DFT results

We ran r²SCAN on BaO6PPd (space group P312, No. 149) and found that its Hill-averaged shear modulus G_H is 47.31 GPa, its VRH Young's modulus is 125.0 GPa, its elastic constant C11 is 228.6 GPa, its elastic constant C12 is 110.6 GPa, its elastic constant C13 is 63.21 GPa and its elastic constant C33 is 155.4 GPa.
When Nb2ZnAl3 intermetallic (space group R-3m, No. 166) is calculated with MACE-MPA-0 (machine-learned potential), the Hill-averaged shear modulus G_H is 85.82 GPa, the VRH Young's modulus is 217.7 GPa, the elastic constant C11 is 277.4 GPa, the elastic constant C12 is 90.47 GPa, the elastic constant C13 is 101.2 GPa and the elastic constant C33 is 267.6 GPa.
We ran PET-OMAD-S+D3(BJ) (machine-learned potential) on Ag2GeHgSSe3 (space group Cm, No. 8) and found that its Hill-averaged shear modulus G_H is 12.44 GPa, its VRH Young's modulus is 34.22 GPa, its Poisson's ratio ν_H in the Hill approximation is 0.375, its v_L (polycrystal) is 3.067 km/s, its speed of sound (shear waves, polycrystal) is 1.373 km/s and its Debye temperature from elastic wave velocities is 160.2 K.
We ran PET-OMat-S (machine-learned potential) on RuPd3Pt2Si3 (space group Amm2) and found that its Hill-averaged shear modulus G_H is 50.84 GPa, its VRH Young's modulus is 139.8 GPa, its Poisson's ratio ν_H in the Hill approximation is 0.375, its v_L (polycrystal) is 4.734 km/s, its speed of sound (shear waves, polycrystal) is 2.120 km/s and its Debye temperature from elastic wave velocities is 291.3 K.
When Hf2Mn4Al3 intermetallic (space group P-3m1, No. 164) is calculated with PET-OMat-S (machine-learned potential), the Hill-averaged shear modulus G_H is 61.80 GPa, the VRH Young's modulus is 162.4 GPa, the elastic constant C11 is 255.0 GPa, the elastic constant C12 is 97.87 GPa, the elastic constant C13 is 78.87 GPa and the elastic constant C33 is 289.4 GPa.
We ran MACE-MPA-0 (machine-learned potential) on Zr6CuGa2 intermetallic (space group P-62m, No. 189) and found that its Hill-averaged shear modulus G_H is 39.95 GPa, its VRH Young's modulus is 106.5 GPa, its elastic constant C11 is 164.5 GPa, its elastic constant C12 is 74.46 GPa, its elastic constant C13 is 90.17 GPa and its elastic constant C33 is 122.3 GPa.
When the zirconium titanium germanide Zr2Ti3Ge4 (space group P21/c, No. 14) is calculated with PET-OMat-S (machine-learned potential), the Hill-averaged shear modulus G_H is 82.33 GPa, the VRH Young's modulus is 203.1 GPa, the Poisson's ratio ν_H in the Hill approximation is 0.234, the v_L (polycrystal) is 5.991 km/s, the speed of sound (shear waves, polycrystal) is 3.532 km/s and the Debye temperature from elastic wave velocities is 451.1 K.
We ran PET-OMAD-S (machine-learned potential) on As4Cd2SiSn (space group Aem2, No. 39) and found that its Hill-averaged shear modulus G_H is 24.31 GPa, its VRH Young's modulus is 63.81 GPa, its highest Gamma-point phonon wavenumber of the calculated cell is 386.9 1/cm, its ΔE vs. I-4 order is 20.17 meV atom⁻¹, its Poisson's ratio ν_H in the Hill approximation is 0.312 and its v_L (polycrystal) is 4.070 km/s.
We ran r²SCAN on BCd2FO3 (space group R-3c, No. 167) and found that its Hill-averaged shear modulus G_H is 8.29 GPa, its VRH Young's modulus is 23.92 GPa, its elastic constant C11 is 115.4 GPa, its elastic constant C12 is 67.89 GPa and its elastic constant C13 is 57.92 GPa.
We ran MACE-MPA-0 (machine-learned potential) on Mg3Co4Ga intermetallic (space group P4/mmm, No. 123) and found that its Hill-averaged shear modulus G_H is 42.85 GPa, its VRH Young's modulus is 112.3 GPa, its elastic constant C11 is 136.3 GPa, its elastic constant C12 is 81.05 GPa, its elastic constant C13 is 87.62 GPa and its elastic constant C33 is 107.1 GPa.
We ran PET-OMat-S (machine-learned potential) on PdCu4Ag2In2 intermetallic (space group C2/m, No. 12) and found that its Hill-averaged shear modulus G_H is 22.91 GPa, its VRH Young's modulus is 64.02 GPa, its Poisson's ratio ν_H in the Hill approximation is 0.397, its v_L (polycrystal) is 3.770 km/s, its speed of sound (shear waves, polycrystal) is 1.556 km/s and its Debye temperature from elastic wave velocities is 209.3 K.
We ran PET-OMAD-S (machine-learned potential) on the hafnium niobium nitride Hf4NbN4 (space group I4/m, No. 87) and found that its Hill-averaged shear modulus G_H is 135.5 GPa, its VRH Young's modulus is 340.6 GPa, its elastic constant C11 is 431.5 GPa, its elastic constant C12 is 158.5 GPa, its elastic constant C13 is 110.5 GPa and its elastic constant C33 is 479.9 GPa.
When the zirconium titanium sulfide ZrTi5S8 (space group Cmmm, No. 65) is calculated with MACE-MPA-0 (machine-learned potential), the Hill-averaged shear modulus G_H is 44.05 GPa, the VRH Young's modulus is 108.6 GPa, the Poisson's ratio ν_H in the Hill approximation is 0.233, the v_L (polycrystal) is 5.532 km/s, the speed of sound (shear waves, polycrystal) is 3.266 km/s and the Debye temperature from elastic wave velocities is 420.1 K.
We ran MACE-MPA-0 (machine-learned potential) on Zr4NbN4 (space group I4/m) and found that its Hill-averaged shear modulus G_H is 102.1 GPa, its VRH Young's modulus is 264.3 GPa, its elastic constant C11 is 346.7 GPa, its elastic constant C12 is 165.9 GPa, its elastic constant C13 is 119.6 GPa and its elastic constant C33 is 423.3 GPa.
We ran Stillinger-Weber (force field) on Cd4STe3 (space group P3m1, No. 156) and found that its Hill-averaged shear modulus G_H is 23.11 GPa, its VRH Young's modulus is 59.50 GPa, its elastic constant C11 is 78.69 GPa, its elastic constant C12 is 32.33 GPa, its elastic constant C13 is 28.54 GPa and its elastic constant C33 is 83.54 GPa.
When the hafnium zirconium molybdenum silicide HfZr4MoSi4 (space group P4/m, No. 83) is calculated with MACE-MPA-0 (machine-learned potential), the Hill-averaged shear modulus G_H is 89.26 GPa, the VRH Young's modulus is 222.2 GPa, the elastic constant C11 is 242.6 GPa, the elastic constant C12 is 105.2 GPa, the elastic constant C13 is 95.92 GPa and the elastic constant C33 is 228.7 GPa.
As measured, MnTe (F-43m) has a Young's modulus of 34 GPa (film, nanoindentation on the), a C11 of 50 GPa (film, Brillouin light scattering), a C12 of 31 GPa (film, Brillouin light scattering) and a C44 of 14.7 GPa (film, Brillouin light scattering). When the manganese telluride MnTe (space group F-43m, No. 216) is calculated with MACE-MPA-0 (machine-learned potential) (remark: not the ground state), the Hill-averaged shear modulus G_H is 11.73 GPa, the VRH Young's modulus is 31.87 GPa, the elastic constant C11 is 47.02 GPa, the elastic constant C12 is 32.64 GPa, the elastic constant C44 is 16.29 GPa and the Poisson's ratio ν_H in the Hill approximation is 0.358.
We ran PBEsol on Ti3Te2Se (space group R32) (on the lattice of Zr3Te2Se) and found that its Hill-averaged shear modulus G_H is 46.75 GPa, its VRH Young's modulus is 108.0 GPa, its elastic constant C11 is 97.48 GPa, its elastic constant C12 is 19.39 GPa, its elastic constant C13 is 27.52 GPa and its elastic constant C33 is 132.1 GPa.
When MgCuAlTe3 (space group Cm) is calculated with PET-OMat-S+D3(BJ) (machine-learned potential), the Hill-averaged shear modulus G_H is 17.30 GPa, the VRH Young's modulus is 46.49 GPa, the Poisson's ratio ν_H in the Hill approximation is 0.344, the v_L (polycrystal) is 3.893 km/s, the speed of sound (shear waves, polycrystal) is 1.901 km/s and the Debye temperature from elastic wave velocities is 207.5 K.
When the lithium thallium oxide LiTlO (space group Pmmn, No. 59) is calculated with rVV10, the Hill-averaged shear modulus G_H is 11.52 GPa, the VRH Young's modulus is 30.91 GPa and the Poisson's ratio ν_H in the Hill approximation is 0.342.
When GeInP (space group R3m, No. 160) is calculated with PET-OMat-S (machine-learned potential), the Hill-averaged shear modulus G_H is 17.72 GPa, the VRH Young's modulus is 44.91 GPa, the elastic constant C11 is 76.26 GPa, the elastic constant C12 is 21.49 GPa, the elastic constant C13 is 14.31 GPa and the elastic constant C33 is 46.93 GPa.
We ran r²SCAN on Cl2HK (space group R-3m, No. 166) and found that its Hill-averaged shear modulus G_H is 1.64 GPa, its VRH Young's modulus is 4.72 GPa, its elastic constant C11 is 14.21 GPa, its elastic constant C12 is 9.63 GPa and its elastic constant C13 is 11.56 GPa.
When Fe6PtPdIr2 intermetallic (space group P4mm, No. 99) is calculated with MACE-MPA-0 (machine-learned potential) (remark: not the ground state), the Hill-averaged shear modulus G_H is 78.92 GPa, the VRH Young's modulus is 205.9 GPa, the elastic constant C11 is 288.0 GPa, the elastic constant C12 is 65.81 GPa, the elastic constant C13 is 162.2 GPa and the elastic constant C33 is 236.3 GPa.
We ran PET-OMAD-S (machine-learned potential) on the niobium molybdenum magnesium carbide NbMoMgC (space group P-3m1, No. 164) and found that its Hill-averaged shear modulus G_H is 78.50 GPa, its VRH Young's modulus is 194.3 GPa, its elastic constant C11 is 252.9 GPa, its elastic constant C12 is 78.48 GPa, its elastic constant C13 is 66.24 GPa and its elastic constant C33 is 194.8 GPa.
When Ti3Co8Al (space group P3m1) is calculated with MACE-MPA-0 (machine-learned potential), the Hill-averaged shear modulus G_H is 56.54 GPa, the VRH Young's modulus is 153.7 GPa, the elastic constant C11 is 290.9 GPa, the elastic constant C12 is 148.8 GPa, the elastic constant C13 is 123.1 GPa and the elastic constant C33 is 271.6 GPa.
When AsAu2SbSr2 (space group P-6m2, No. 187) is calculated with MACE-MPA-0 (machine-learned potential), the Hill-averaged shear modulus G_H is 27.60 GPa, the VRH Young's modulus is 69.74 GPa, the Poisson's ratio ν_H in the Hill approximation is 0.264, the v_L (polycrystal) is 3.314 km/s, the speed of sound (shear waves, polycrystal) is 1.878 km/s and the Debye temperature from elastic wave velocities is 207.0 K.
We ran SevenNet-0 (machine-learned potential) on AlGe2Mo2Ni3W (space group Pm, No. 6) (remark: doubtful: it relaxed to a cell whose proportions differ from the given one's by over 8%) and found that its Hill-averaged shear modulus G_H is 47.23 GPa, its VRH Young's modulus is 131.3 GPa, its Poisson's ratio ν_H in the Hill approximation is 0.390, its v_L (polycrystal) is 5.174 km/s, its speed of sound (shear waves, polycrystal) is 2.202 km/s and its Debye temperature from elastic wave velocities is 309.6 K.
When Hf3Ni4 intermetallic (space group I4/mmm, No. 139) is calculated with MACE-MPA-0 (machine-learned potential), the Hill-averaged shear modulus G_H is 56.55 GPa, the VRH Young's modulus is 147.5 GPa, the elastic constant C11 is 180.4 GPa, the elastic constant C12 is 99.84 GPa, the elastic constant C13 is 97.71 GPa and the elastic constant C33 is 178.6 GPa.
We ran SevenNet-0 (machine-learned potential) on SmMn2Ga2 intermetallic (space group I4/mmm, No. 139) (remark: not the ground state) and found that its Hill-averaged shear modulus G_H is 17.46 GPa, its VRH Young's modulus is 48.76 GPa, its elastic constant C11 is 80.57 GPa, its elastic constant C12 is 77.19 GPa, its elastic constant C13 is 68.32 GPa and its elastic constant C33 is 124.6 GPa.
We ran SevenNet-l3i5 (machine-learned potential) on Fe7Ru intermetallic (space group Fm-3m, No. 225) and found that its Hill-averaged shear modulus G_H is 52.28 GPa, its VRH Young's modulus is 142.1 GPa, its elastic constant C11 is 179.5 GPa, its elastic constant C12 is 163.0 GPa, its elastic constant C44 is 137.2 GPa and its Poisson's ratio ν_H in the Hill approximation is 0.359.
When BaAg4Sn intermetallic (space group F-43m, No. 216) is calculated with PET-OMat-S (machine-learned potential), the Hill-averaged shear modulus G_H is 15.07 GPa, the VRH Young's modulus is 41.33 GPa, the elastic constant C11 is 68.67 GPa, the elastic constant C12 is 45.74 GPa, the elastic constant C44 is 18.11 GPa and the Poisson's ratio ν_H in the Hill approximation is 0.371.
When Br2GeLu2 (space group P-3m1, No. 164) is calculated with PET-OMAD-S+D3(BJ) (machine-learned potential), the Hill-averaged shear modulus G_H is 13.75 GPa, the VRH Young's modulus is 35.98 GPa, the elastic constant C11 is 54.75 GPa, the elastic constant C12 is 27.06 GPa, the elastic constant C13 is 18.47 GPa and the elastic constant C33 is 46.37 GPa.